Calculated properties

Compound  Symmetry  Method  Remark  Result  lab value
rhombohedral Bi2Ag3K3  R-3m  DFT-HSE06  -  calculated minimum direct energy gap 1.49 eV  -
trigonal ZnSr3As2O9  P-3m1  r2SCANh  -  calculated minimum direct energy gap 1.19 eV; D_calc 6.08 g cm⁻³; E_hull (compound itself excluded from the hull) 198 meV/atom  -
triclinic VO2  P-1  DFT-HSE06  -  calculated minimum direct energy gap 2.27 eV; D_calc 4.04 g cm⁻³; E_hull (compound itself excluded from the hull) -37 meV/atom  VO2 (monoclinic, P21/c): density = 4.65 g/cm³ (X-ray density)
smithsonite (ZnCO3)  -  DFT-HSE06  -  calculated minimum direct energy gap 6.84 eV  -
triclinic Mo14La3O30  P1  r2SCAN+U  -  calculated minimum direct energy gap 0.99 eV  -
Ba3Sc4O9  R-3m  DFT-HSE06  -  calculated minimum direct energy gap 5.27 eV  -
delafossite CuSmO2  -  DFT-HSE06  4f levels left out  calculated minimum direct energy gap 3.89 eV  -
Ca3Si2O7  P21/c  DFT-HSE06  -  calculated minimum direct energy gap 6.17 eV  -
monoclinic WPb2O5  C2/m  r2SCAN+U  -  calculated minimum direct energy gap 3.60 eV  WPb2O5 (C2/c): band gap = 3.4 eV (powder, UV/Vis reflectance edge)
Rb2S3  Cmc21  DFT-HSE06  -  calculated minimum direct energy gap 2.45 eV  -
MnGeO3 ilmenite  -  DFT-HSE06  -  calculated minimum direct energy gap 3.74 eV; D_calc 5.60 g cm⁻³; E_hull (compound itself excluded from the hull) 9 meV/atom  MnGeO3 (orthopyroxene (enstatite type), Pbca): density = 4.777 g/cm³ (X-ray lattice constants)
Er2S3  Pnma  DFT-HSE06  4f levels left out  calculated minimum direct energy gap 1.38 eV  Er2S3 (monoclinic, P21/m): band gap = 2.58 eV (single crystal)
KLiTiF6  Pnma  DFT-HSE06  -  calculated minimum direct energy gap 6.93 eV  -
monoclinic KSbO2  C2/c  DFT-HSE06  -  calculated minimum direct energy gap 2.93 eV  -
triclinic ordered Hf0.75Zr0.25O2  P1  DFT-HSE06  -  calculated minimum direct energy gap 6.09 eV; D_calc 9.35 g cm⁻³; E_hull (compound itself excluded from the hull) 23 meV/atom  -
Bi2CoFeO6  Cm  DFT-HSE06  -  calculated minimum direct energy gap 3.25 eV; D_calc 7.77 g cm⁻³; E_hull (compound itself excluded from the hull) 27 meV/atom  -